{"compound": "BaBeI4", "space_group": "P4/nbm", "method": "HSE", "calculated E_g (direct) [eV]": 4.24}
{"compound": "Cu2ZrCl6", "space_group": "P-31m", "method": "HSE06+D3", "calculated bandgap [eV]": 2.64}
{"compound": "MgAg2Sn2", "space_group": "P-3m1", "method": "r²SCAN", "mean atomic volume [A^3/atom]": 22.8}
{"compound": "Li2Mg", "space_group": "P6/mmm", "method": "GGA-PBE", "D_calc [g/cm³]": 1.04, "formation energy with respect to competing phases [meV atom⁻¹]": 2, "atomization energy per atom [eV atom⁻¹]": 1.61, "N(E_F) [per eV per atom]": 0.55}
{"compound": "ordered HgSe0.25S0.75", "space_group": "Pm", "method": "r2SCAN+rVV10", "formation enthalpy [eV atom⁻¹]": -0.21}
{"compound": "Cs2ZnBr4", "space_group": "Pnma", "method": "r2SCAN+rVV10", "D_calc [g/cm³]": 4.20, "formation energy with respect to competing phases [meV atom⁻¹]": -18, "atomization energy per atom [eV atom⁻¹]": 2.99}
{"compound": "Pb2O(O2)", "space_group": "Pcc2", "measured": "Pb2O(O2) (P21/c): volume 15.28 Å³/atom (diffraction)", "method": "r²SCAN", "mean atomic volume [A^3/atom]": 19.9}
{"compound": "Nd6O8(O2)", "space_group": "C2/m", "method": "r²SCAN", "D_calc [g/cm³]": 6.94, "formation energy with respect to competing phases [meV atom⁻¹]": 24}
{"compound": "La5Pb3I", "space_group": "P63/mcm", "method": "r2SCAN+rVV10", "formation enthalpy [eV atom⁻¹]": -0.97}
{"compound": "Ag3CuF5", "space_group": "P4/mbm", "method": "r²SCAN", "calculated E_g (direct) [eV]": 0.65}
{"compound": "spinel CdGa2O4", "measured": "band gap 3.5 eV (powder, diffuse reflectance)", "method": "HSE", "calculated bandgap [eV]": 3.40}
{"compound": "HfCo3", "space_group": "Fm-3m", "method": "r²SCAN", "mean atomic volume [A^3/atom]": 13.4}
{"compound": "Mg3ZrSe4", "space_group": "R-3m", "method": "r2SCAN+rVV10", "formation enthalpy [eV atom⁻¹]": -1.38}
{"compound": "FeC2N4H2", "space_group": "Pnnm", "method": "r²SCAN", "highest magnetic moment on any atom [Bohr magnetons]": 3.36, "magnetization [T]": 0.00}
{"compound": "SrNd2Se4", "space_group": "I-42d", "method": "GGA-PBE", "mean atomic volume [A^3/atom]": 26.6}
{"compound": "Rb2LiAlF6", "space_group": "Fm-3m", "method": "an optimally tuned hybrid with spin-orbit coupling", "calculated bandgap [eV]": 13.46}